* NaPtRhO4 (#74): hybrid DFT (HSE06) maximum phonon frequency ω_max at Γ (HSE06, no NAC) 637 cm^-1, integrated molar absorption coefficient of the strongest IR line at the HSE06 level 1186 km/mol per formula unit, volume-normalized sum of all IR mode intensities calculated with HSE06 40.67 km/mol per Å³, strongest IR line intensity normalized to the sum of all IR intensities, calculated with HSE06 34 %, HSE06 frequency of the most intense IR mode 554 cm^-1
* KH (#194): hybrid DFT (HSE06) maximum phonon frequency ω_max at Γ (HSE06, no NAC) 810 cm^-1, integrated molar absorption coefficient of the strongest IR line at the HSE06 level 1889 km/mol per formula unit, volume-normalized sum of all IR mode intensities calculated with HSE06 62.73 km/mol per Å³, strongest IR line intensity normalized to the sum of all IR intensities, calculated with HSE06 66 %, HSE06 frequency of the most intense IR mode 455 cm^-1
* CaO2 (#139): hybrid DFT (HSE06) maximum phonon frequency ω_max at Γ (HSE06, no NAC) 963 cm^-1
* CaSe (#194): hybrid DFT (HSE06) maximum phonon frequency ω_max at Γ (HSE06, no NAC) 287 cm^-1, integrated molar absorption coefficient of the strongest IR line at the HSE06 level 377 km/mol per formula unit, volume-normalized sum of all IR mode intensities calculated with HSE06 11.12 km/mol per Å³, strongest IR line intensity normalized to the sum of all IR intensities, calculated with HSE06 64 %, HSE06 frequency of the most intense IR mode 169 cm^-1 [expt.: CaSe (Fm-3m): highest zone-centre phonon = 168 cm⁻¹ (single crystal, infrared reflection)]
* SrCaMn2Bi2H2 (#51): hybrid DFT (HSE06) maximum phonon frequency ω_max at Γ (HSE06, no NAC) 894 cm^-1, integrated molar absorption coefficient of the strongest IR line at the HSE06 level 6300 km/mol per formula unit, volume-normalized sum of all IR mode intensities calculated with HSE06 73.87 km/mol per Å³, strongest IR line intensity normalized to the sum of all IR intensities, calculated with HSE06 48 %, HSE06 frequency of the most intense IR mode 773 cm^-1
* rhombohedral perovskite BaCeO3: hybrid DFT (HSE06) maximum phonon frequency ω_max at Γ (HSE06, no NAC) 708 cm^-1, integrated molar absorption coefficient of the strongest IR line at the HSE06 level 1600 km/mol per formula unit, volume-normalized sum of all IR mode intensities calculated with HSE06 73.60 km/mol per Å³, strongest IR line intensity normalized to the sum of all IR intensities, calculated with HSE06 26 %, HSE06 frequency of the most intense IR mode 375 cm^-1
* GaAl3O6 (Ia-3): hybrid DFT (HSE06) maximum phonon frequency ω_max at Γ (HSE06, no NAC) 804 cm^-1, integrated molar absorption coefficient of the strongest IR line at the HSE06 level 3631 km/mol per formula unit, volume-normalized sum of all IR mode intensities calculated with HSE06 86.54 km/mol per Å³, strongest IR line intensity normalized to the sum of all IR intensities, calculated with HSE06 46 %, HSE06 frequency of the most intense IR mode 515 cm^-1
* XeCl2 (#139): HSE06+D3 maximum phonon frequency ω_max at Γ (HSE06, no NAC) 549 cm^-1, strongest IR line intensity normalized to the sum of all IR intensities, calculated with HSE06 88 %, integrated molar absorption coefficient of the strongest IR line at the HSE06 level 4 km/mol per formula unit, volume-normalized sum of all IR mode intensities calculated with HSE06 0.03 km/mol per Å³, HSE06 frequency of the most intense IR mode 63 cm^-1
* Be3I4Br2 (#122): HSE06+D3 maximum phonon frequency ω_max at Γ (HSE06, no NAC) 543 cm^-1, strongest IR line intensity normalized to the sum of all IR intensities, calculated with HSE06 36 %, integrated molar absorption coefficient of the strongest IR line at the HSE06 level 1231 km/mol per formula unit, volume-normalized sum of all IR mode intensities calculated with HSE06 13.37 km/mol per Å³
* K3Bi2InS6 (#164): hybrid DFT (HSE06) maximum phonon frequency ω_max at Γ (HSE06, no NAC) 282 cm^-1, integrated molar absorption coefficient of the strongest IR line at the HSE06 level 2236 km/mol per formula unit, volume-normalized sum of all IR mode intensities calculated with HSE06 19.04 km/mol per Å³, strongest IR line intensity normalized to the sum of all IR intensities, calculated with HSE06 38 %, HSE06 frequency of the most intense IR mode 128 cm^-1
* beta-Si3N4: hybrid DFT (HSE06) maximum phonon frequency ω_max at Γ (HSE06, no NAC) 1077 cm^-1, integrated molar absorption coefficient of the strongest IR line at the HSE06 level 4885 km/mol per formula unit, volume-normalized sum of all IR mode intensities calculated with HSE06 127.02 km/mol per Å³, strongest IR line intensity normalized to the sum of all IR intensities, calculated with HSE06 53 %, HSE06 frequency of the most intense IR mode 902 cm^-1 [expt.: highest zone-centre phonon = 1045 cm⁻¹ (beta, ceramic, 300 K, micro-Raman)]
* Na2SbBr5 (#5): hybrid DFT (HSE06) (remark: relaxed again to a volume 14% larger than its try's) maximum phonon frequency ω_max at Γ (HSE06, no NAC) 188 cm^-1, dominant Raman peak position (HSE06, 150–450 cm⁻¹ window) 188 cm^-1